First-principles data

compound	symmetry	case	theory	remark	volume per atom [Å^3/atom]	measured
cesium gold hydride Cs2AuH5	I4mm	-	r2SCAN	-	23.1	-
HfZrN2O	I4mm	+1% uniaxial strain along [110]	MACE-MPA-0 (machine-learned potential)	-	17.9	-
iron aluminum silicide Fe2AlSi	P4/mmm	-1.2% biaxial strain in the (100) plane	MS-B86bl	-	10.7	-
barium lutetium oxide Ba3Lu4O9	R-3	-	MACE-MPA-0 (machine-learned potential)	-	16.4	Ba3Lu4O9 (R3): volume = 16.24 Å³/atom (diffraction)
calcium trisulfide	Aea2	-2.25% biaxial strain in the (001) plane	PBEsol	-	20.8	-
KAg2SbSe4	I-42m	+1% biaxial strain in the (100) plane	MACE-MPA-0 (machine-learned potential)	-	30.4	-
intermetallic TaW	Pmm2	-	r2SCAN	-	17.2	-
WTiSi2C4	P3m1	-	BLYP	-	12.2	-
intermetallic SrYIn4	I-4m2	-	SevenNet-0 (machine-learned potential)	-	29.9	-
MgGe2I6	C2/m	-	LDA	-	33.0	-
intermetallic LiMgLaPd2	F222	-	r2SCAN	-	20.4	-
Ca4PCl5	C2/m	+1% uniaxial strain along [100]	WC	-	27.2	-
CdPbSeTe	P3m1	-	rVV10	-	35.0	-
LaY3TeSe3At4	Cm	-	rVV10	doubtful: it relaxed to a cell whose proportions differ from the given one's by over 8%	37.4	-
Ba2SrB2O6	C2/m	-	PBEsol	-	14.4	-
Ta5Ru	Cmmm	+1.5% uniaxial strain along [100]	r2SCAN	-	17.2	-